SevenNet-l3i5 (machine-learned potential) predicts that Te substituting for As in Al3N2As in Cm (1 in 5) has a substitution energy E$_{sub}$ of 1.0 eV.
DFT-r2SCAN gives cubic In$_3$ScN$_4$ in Pm$\bar{3}$m, #221 a modulus of rigidity (Hill average) of 114.6 GPa, an aggregate Young's modulus Y (VRH) of 286.7 GPa, a mixing enthalpy with respect to Fm$\bar{3}$m InN and Fm$\bar{3}$m ScN of 46.27 meV per atom, a ν$_H$ of 0.251, a polycrystalline longitudinal sound velocity of 6.802 km s⁻¹ and a polycrystalline shear wave velocity of 3.921 km s⁻¹.
DFT-PBE predicts that the (11-20) surface of Pb2CGe in R3m (6.2 Å film) has an average distance from each atom to its closest neighbor of 2.188 Å, a slab thickness d between the centres of the outermost atoms of 5.414 Å and a shortest interatomic distance of 1.283 Å.
DFT-PBEsol predicts that monoclinic Nb$_4$Li$_3$NaO$_{12}$ in C2, #5 (remark: doubtful) has an average electron effective mass of 2.15 m0.
DFT-PBE gives the (100) surface of tetragonal NbNO in I4$_1$md, #109 (3.9 Å thick layer) a theoretical band gap of 1.9 eV. When NbNO (P21/c) is measured, the band gap is 2.3 eV (film, 40 nm, (100) face, absorption edge from transmittance and reflectance).
PET-MAD-S 1.6 (machine-learned potential) gives neutral antisite W on the Mo sublattice (W$_{Mo}$) (site 2 of 2) in orthorhombic Mo$_2$WNbS$_8$ in Pmm2, #25 (relative to the pure elements, supercell of 24 atoms) (remark: doubtful: it includes the strain energy of another functional's geometry) a formation energy E$_f$ of 0.2 eV.
PBE+D3(BJ) predicts that a 2D sheet of monoclinic Sb$_4$S$_3$Te$_3$ in Cm, #8 (2-layer-thick film) has a cleavage energy of 0.4 J m⁻².
DFT-PBEsol predicts that a substitutional Ga impurity at the Si site (Ga$_{Si}$) in MnP-type nickel monosilicide in Pnma, #62 (12.5% Ga-doped, under -0.5% (001) epitaxial strain) has an electronic density of states near the Fermi level (within about 0.4 eV) of 0.262 states/eV per atom.
MACE-MPA-0 (machine-learned potential) predicts that monoclinic In$_2$O$_3$ (indium(III) oxide) in C2/m, #12 has a V/N of 15 Å^3/atom. Experimentally, In2O3 (R-3c) has a volume of 12.61 Å³/atom (diffraction).
DFT-PBE gives the (110) surface of sinoite (disilicon dinitride oxide) (4.7 Å thick layer) a conduction band minimum below the vacuum level of 3.2 eV.
PBEsol+D3(BJ) predicts that tetragonal HgMgS$_2$ in P$\bar{4}$m2, #115 has a V/N of 24 Å^3/atom.
DFT-PBE gives S substituting for F in rutile MgF2 in P42/mnm (under +1.5% of biaxial strain in the (001) plane, 1 in 16) a theoretical largest spacing between adjacent energy levels near the Fermi level of 3.466 eV and a theoretical HOMO-LUMO gap of 1.067 eV. Experimentally, undoped MgF2 (P42/mnm) has a band gap of 12.0 eV.
DFT-PBEsol gives neutral antisite Al on the As sublattice (Al$_{As}$) in trigonal Al$_2$Ga$_2$N$_3$As in P3m1, #156 (cell size N$_{atoms}$ = 32) an electronic density of states near the Fermi level (within about 0.4 eV) of 0.153 states/eV per atom.
DFT-r2SCAN gives the (11$\bar{2}$0) surface of θ-tantalum mononitride in P$\bar{6}$m2, #187 (4.4 Å thick layer) (remark: doubtful: it includes the strain energy of another functional's geometry) a surface formation energy of 3.5 J m⁻².
DFT-PBE gives a substitutional Li impurity at the Ag site (Li$_{Ag}$) in tetragonal In$_4$CuAg in I422, #97 (site fraction 1/4) a substitution energy E$_{sub}$ of -0.5 eV.
r²SCAN+D3(BJ) predicts that trigonal MoNbSSe$_3$ in P3m1, #156 has a unit cell dimension a of 3.349 Å and a unit cell dimension c of 12.71 Å.